Calculated properties

In the lab, unstrained LaRu3Si2 (P6/mmm) shows a = 5.676, c = 3.558 Å (powder XRD at room temperature). GGA-PBEsol predicts that LaRu3Si2 (P6/mmm, hexagonal) (+2.4% biaxial strain in the (0001) plane) has a lattice constant a of 5.744 Å, a lattice constant c of 3.455 Å, a density of 8.382 g/cm³, a mean distance to the nearest neighbour of 2.548 Å, a shortest distance from Si to its first shell of neighbours of 2.394 Å and a longest distance from Si to its first shell of neighbours of 2.394 Å.

GGA-PBE predicts that Mn3B3C (P63/mmc, hexagonal) has a lattice constant a of 3.457 Å and a lattice constant c of 14.34 Å.

Experimentally, unstrained LiFeP (P4/nmm) has a = 3.696 Å (single crystal). r²SCAN gives LiFeP (P4/nmm, tetragonal) (-3% uniaxial strain along [001]) a lattice constant a of 3.693 Å, a lattice constant c of 5.667 Å, a density of 4.029 g/cm³, a mean distance to the nearest neighbour of 2.303 Å, a shortest distance from Li to its first shell of neighbours of 2.542 Å and a longest distance from Li to its first shell of neighbours of 2.729 Å.

When unstrained PtFe (P4/mmm) is measured, the density is 15.5 g/cm³ (equiatomic permanent-magnet alloy). GGA-PBEsol predicts that PtFe (R-3m, rhombohedral) (-2% biaxial strain in the (0001) plane) (remark: not the ground state) has a lattice constant a of 2.631 Å, a lattice constant c of 26.01 Å, a density of 16.04 g/cm³, a mean distance to the nearest neighbour of 2.548 Å, a shortest distance from Pt to its first shell of neighbours of 2.607 Å and a longest distance from Pt to its first shell of neighbours of 2.891 Å.